Calculated properties

Crystal  Symmetry  Case  measured  Functional  Result
IrPt7Si4  P-43m, #215  -  -  r2SCAN  net spin moment 0.00 μB/atom
delafossite CuGaO2  R-3m  -  density = 6.034 g/cm³ (X-ray)  r²SCAN+U+rVV10  mass density 6.34 g/cc; decomposition energy (negative if stable) -33 meV per atom
lutetium orthoniobate  C2/m, #12  -  -  r2SCAN  weighted surface energy of the Wulff shape 0.75 J/m2; percentage of total facet area from the dominant form in the equilibrium morphology 44 %; particle flatness (Wulff model) 1.11; elongation of the Wulff shape 1.29; sphericity of the Wulff shape 0.84; formation energy of a 5 nm nanoparticle -3.236 eV per atom
aluminium antimonate  I41md, #109  -  -  HSE06  calculated smallest direct band-gap energy E_g,dir 3.42 eV; calculated band gap with SOC 3.43 eV
La3Sb5O12  I-43m, #217  -  -  HSE06  calculated smallest direct band-gap energy E_g,dir 4.31 eV; calculated band gap with SOC 4.30 eV
Si39BC39As  P1, #1  -  -  r2SCAN  Young's modulus (Y) 459 GPa
Ti3Pd2AuBN2  P2/m  (103) surface  -  r2SCAN  surface energy per unit area 1.46 J/m2
Re3Pt4  P63/m, #176  (0001) surface  -  r2SCAN  surface energy per unit area 2.26 J/m2
La6Rh5  Pnnm, #58  -  -  r2SCAN  mass density 7.54 g/cc; decomposition energy (negative if stable) 0 meV per atom; energy of cohesion 5.38 eV per atom; electronic DOS g(E_F) 0.46 per eV per atom
Sc5Ni3  P63/mcm  -  -  PBEsol  mass density 4.80 g/cc; decomposition energy (negative if stable) 45 meV per atom; electronic DOS g(E_F) 0.95 per eV per atom
RbPa2P3  P-3m1  -  -  r2SCAN  cell volume per atom 26.6 Å3/atom
Mo4MnSiB2  I4/mcm, #140  -  -  r2SCAN  enthalpy of formation -0.46 eV per atom
Ga2Al4O9  P-3c1, #165  -  -  DD-RSH-CAM with spin-orbit coupling  calculated minimum direct energy gap less the fundamental gap with the dielectric-dependent range-separated hybrid DD-RSH-CAM 0.04 eV
Ru2TaWO8  Imm2, #44  -  -  r2SCAN  net spin moment 0.08 μB/atom
SmPd2Pb  P63/mmc, #194  (21-30) surface  -  r2SCAN  surface energy per unit area 1.11 J/m2
Zr3NbMoMnGe3  Pmn21, #31  -  -  r2SCAN  largest local moment 3.54 μ_B; magnetic polarization J 0.00 T; magnitude of the spin polarisation P at the Fermi energy 0.00 %; magnetic energy difference ΔE = E_other − E_FM (lowest-energy other order) -45 meV per magnetic atom
Ac2CuO4  I4/mmm, #139  -  -  r2SCAN  enthalpy of formation -2.83 eV per atom
Zr7SnO16  P1, #1  -  -  r2SCAN  cell volume per atom 11.8 Å3/atom
enargite-type copper selenophosphate  -  -  -  r2SCAN  electronic dielectric permittivity ε_el (r2SCAN meta-GGA) 12.42
langbeinite-type Cs2Mg2Mo3O12  -  -  -  r2SCAN  cell volume per atom 16.9 Å3/atom
aluminum(III) oxide  Pm, #6  -  Al2O3 (R-3c): volume = 8.50 Å³/atom (diffraction)  r2SCAN  cell volume per atom 9.9 Å3/atom
SrBe3O4  P-62c, #190  -  -  r2SCAN  mass density 3.64 g/cc; decomposition energy (negative if stable) -11 meV per atom; energy of cohesion 6.04 eV per atom
K2Mo6Se3S3  P-6  -  -  r²SCAN+rVV10  cell volume per atom 21.7 Å3/atom
CoPt2Sn3Te3  Pca21  -  -  r2SCAN  mass density 9.67 g/cc; decomposition energy (negative if stable) 53 meV per atom; energy of cohesion 4.02 eV per atom; electronic DOS g(E_F) 0.27 per eV per atom